Crystal, Space group, Case, Theory, Result, observed
chalcopyrite MgGeAs2, -, -, "the study of doping limits (r²SCAN+rVV10, against HSE06's band edges)", p-type dopability limit above the valence band edge 0.14 eV; n-type Fermi-level pinning position below the conduction band edge 0.17 eV, -
orthorhombic Co2RuSn3, Pmma, -, r2SCAN, modulus of elasticity in shear 66 GPa; Young's modulus 168 GPa, -
Sc2Ir5SiB2, P4/mbm, (110) surface, r2SCAN, vacuum work function 4.51 eV, -
chalcopyrite AgGaS2, -, -, r²SCAN+rVV10, modulus of elasticity in shear 18 GPa; Young's modulus 51 GPa, "shear modulus 19 GPa, Young's modulus 52 GPa"
monoclinic Cu2ZnGeTe2S2, C2, -, HSE06, calculated Eg 1.03 eV, -
cubic Mn2Pt6B, Fm-3m, -, r2SCAN, volume 14.6 A^3/atom, -
hexagonal BaSn3O4, P-62c, -, an optimally tuned hybrid with spin-orbit coupling, calculated Eg 3.12 eV, -
EuBN, Cmcm, -, r2SCAN, modulus of elasticity in shear 77 GPa; Young's modulus 186 GPa, -
Sn2Te2Se, Pnma, -, r²SCAN+rVV10, modulus of elasticity in shear 14 GPa; Young's modulus 35 GPa, -
rhombohedral In3AlO6, R-3, -, evGW0 from r²SCAN, Eg^dir (evGW₀) 4.17 eV, -
orthorhombic Ca23PtHf4O32, Cmmm, -, r2SCAN, magnetic moment 0.00 Bohr magnetons per atom, -
CdI2-type SiS2, -, arsenic at the silicon position (As_{Si}), "r²SCAN+rVV10, against HSE06's band edges", donor transition level below the conduction band minimum 1.27 eV; defect acceptor level above the valence band edge 1.36 eV; depth ΔE of the deepest defect level from the closer of Ec and Ev 0.95 eV, -
LaGe, Cmcm, -, r2SCAN, magnetic moment 0.00 Bohr magnetons per atom, -
monoclinic PrMnO4, P21/c, -, r2SCAN, modulus of elasticity in shear 46 GPa; Young's modulus 121 GPa, -
spinel CdGa2O4, Fd-3m, (100)-oriented surface, r2SCAN, adsorption energy of H2O at a cation site -1.11 eV; adsorption energy of NH3 at a cation site -1.09 eV; cation-site adsorption energy of H2O relative to that of NH3 -0.02 eV, -
tetragonal HfSiTe, P4/nmm, -, r²SCAN+D4, volume 22.4 A^3/atom, volume 21.84 Å³/atom (diffraction)